Crystal, Symmetry, System, Functional, Remark, Result, expt.
GaAl2N3, Cm, -, a fit to the RPA's screening (on r²SCAN's bands), -, inverse range of the screening 1.40 Å⁻¹, -
calcium magnesium dioxide, R-3m, "temperature: 300, mass of: Mg, mass: 50.9", "Boltzmann equation in r²SCAN+U, with Mg's mass set to 50.9", -, "share of the lattice thermal conductivity that is tunnelling between modes at 300 K by the Boltzmann equation in r2SCAN+U, with one element's mass changed 2.67 %; share of the heat-carrying phonons' scattering that is by four-phonon collisions at 300 K by the Boltzmann equation in r2SCAN+U, with one element's mass changed 7.9 %; free path beyond which half of the heat is carried at 300 K by the Boltzmann equation in r2SCAN+U, with one element's mass changed 19.8 nm; lattice thermal conductivity along a at 300 K by the Boltzmann equation in r2SCAN+U, with one element's mass changed 10.73 W/(m K); lattice thermal conductivity along b at 300 K by the Boltzmann equation in r2SCAN+U, with one element's mass changed 10.73 W/(m K); lattice thermal conductivity along c at 300 K by the Boltzmann equation in r2SCAN+U, with one element's mass changed 10.18 W/(m K)", -
YHf3N4, R-3m, (01-18) surface, GGA-PBEsol, -, work function 2.12 eV, -
NbAs3O8, Pc, -, HSE, -, calculated band gap 3.33 eV, -
GdRhTe, F-43m, -, r²SCAN, without scattering by spins, lattice thermal conductivity along a at 300 K by the Boltzmann equation in r2SCAN 4.86 W/(m K); lattice thermal conductivity along b at 300 K by the Boltzmann equation in r2SCAN 4.86 W/(m K); lattice thermal conductivity along c at 300 K by the Boltzmann equation in r2SCAN 4.86 W/(m K); mean lattice thermal conductivity with one isotope of each element at 300 K by the Boltzmann equation in r2SCAN 4.94 W/(m K); lattice thermal conductivity in its best direction at 300 K by the Boltzmann equation in r2SCAN 4.86 W/(m K), -
Mg4CuIn3, P4/mmm, -, r²SCAN, -, magnetic moment 0.00 μB per atom, -
ScZr3O, Pm-3m, -, r²SCAN, -, formation energy -1.15 eV per atom, -
CaHf15O31, P1, -, r²SCAN, -, calculated band gap 3.83 eV, -
BaPb3Te4, R-3m, -, "r²SCAN+rVV10, without spin-orbit coupling, at 300 K", -, density-of-states mass of the electrons 0.33 mₑ; density-of-states mass of the holes 0.55 mₑ, -
Ta4AlC2, Cmcm, -, r²SCAN, -, volume 13.8 Å³ per atom, -
anhydrous chrome alum, C2/m, -, r²SCAN+U, -, largest atomic moment 2.42 μB; magnetisation 0.00 T; lead of parallel spins over the best other order -3 meV per magnetic atom, "KCr(SO4)2 (P-3): saturation moment per atom = 0.25 μB (powder, 1.8 K, magnetisation against field)"
BeAs2, I4122, -, HSE, -, calculated band gap 1.51 eV, -
hexagonal tantalum heminitride, P-31m, (10-10)-oriented surface, r²SCAN, -, surface energy 3.00 J/m², -
rodolicoite (ferric orthophosphate), -, -, Boltzmann equation in r²SCAN+U, -, "share of the lattice thermal conductivity that is tunnelling between modes at 300 K by the Boltzmann equation in r2SCAN+U 25.43 %; mean width of the phonons, as a share of their frequency, at 300 K by the Boltzmann equation in r2SCAN+U 4.94 %", -
Ga3AlN4, Cm, -, r²SCAN, -, bulk modulus 201 GPa, -
Cs2HfO3, Cmcm, -, r²SCAN, -, volume 21.5 Å³ per atom, -
Sc5Al3, C2/m, -, r²SCAN, -, volume 21.9 Å³ per atom, -
LiZn3Ga, Cmcm, (021)-oriented surface, r²SCAN, -, surface energy 0.81 J/m², -
Gd3GaO6, Cmc21, -, "r²SCAN with the gap of HSE06, with independent particles", -, film's extinction coefficient k at 193 nm 0.34; film's refractive index n at 193 nm 2.60, -
chalcopyrite magnesium silicon arsenide, I-42d, "temperature: 300, mass of: Mg, mass: 9.0", "Boltzmann equation in r²SCAN+rVV10, with Mg's mass set to 9", -, "mean lattice thermal conductivity at 300 K by the Boltzmann equation in r2SCAN, with one element's mass changed 23.23 W/(m K); lattice thermal conductivity in its best direction at 300 K by the Boltzmann equation in r2SCAN, with one element's mass changed 24.29 W/(m K); lattice thermal conductivity in its worst direction at 300 K by the Boltzmann equation in r2SCAN, with one element's mass changed 22.70 W/(m K); ratio of the best direction's lattice thermal conductivity to the worst's at 300 K by the Boltzmann equation in r2SCAN, with one element's mass changed 1.07; mean lattice thermal conductivity with one isotope of each element at 300 K by the Boltzmann equation in r2SCAN, with one element's mass changed 23.41 W/(m K); mean width of the phonons, as a share of their frequency, at 300 K by the Boltzmann equation in r2SCAN, with one element's mass changed 0.46 %", -
Sc2Hf3Ge4, P21/c, -, "r²SCAN, from the optical spectrum", -, plasma energy of the free electrons 2.29 eV, -
CuPt-ordered GaAlAs2, R3m, -, evGW0 from r²SCAN, -, least direct gap by evGW0 2.07 eV, -
HgPt3O6, Cmmm, -, r²SCANh, -, calculated band gap 0.97 eV, -
rock-salt yttrium(III) phosphide, Fm-3m, -, r²SCAN, -, "highest vibration at Γ, without the longitudinal shift 236 cm⁻¹; lowest optical vibration 236 cm⁻¹; frequency of Y in step with its own copies 120.2 cm⁻¹", -
dilithium chromate, Pmn21, -, r²SCAN, -, volume 12.5 Å³ per atom, Li2CrO4 (R-3): volume = 12.68 Å³/atom (diffraction)
pyrochlore yttrium digermanate, Fd-3m, temperature: 300, HSE, -, lattice thermal conductivity along c at 300 K by the Boltzmann equation in HSE06 6.33 W/(m K), -
Na2Zr(OH)6, R3, -, r²SCAN+rVV10, -, shear modulus 21 GPa; Young's modulus 52 GPa, -
La2Pd6Sb, R-3m, spin-orbit: if heavy, "Ziman's formula (on r²SCAN's electron-phonon coupling, with PBEsol's spin-orbit correction)", -, "rise of the phonon-limited resistivity with temperature at 300 K in r2SCAN, with any correction for spin-orbit coupling 0.343 % per K", -
NaZn4Sb3, P63/mmc, -, r²SCAN+rVV10, -, width of the hyperbolic range of photon energy 0.00 eV; chroma C* 6; lightness L* 72.2; redness a* -2; yellowness b* -6; share of sunlight that a flat surface absorbs 59 %, -
SbAs3Te6, Cm, -, r²SCAN+D4, -, formation energy -0.02 eV per atom, -
TiNiIr2, P4/mmm, -, r²SCAN, -, formation energy -0.69 eV per atom, -
Ga2SiTe, I-42d, -, "HSE06+D3, of the electrons alone, at long wavelengths", -, birefringence 0.030; refractive index 3.359, -